Calculated properties

BiSeBr (P63mc) by HSE06 => theoretical E_g 1.85 eV [measured: BiSeBr (Pnma): band gap 1.5 eV (experimental value quoted from Springer Materials)]
La2ScIr4As3 (P-4m2, no. 115) by r2SCAN => mean Bader atomic volume of lanthanum 20.2 Å³, mean Bader atomic volume of scandium 10.6 Å³, mean Bader atomic volume of iridium 21.8 Å³, mean Bader atomic volume of arsenic 17.4 Å³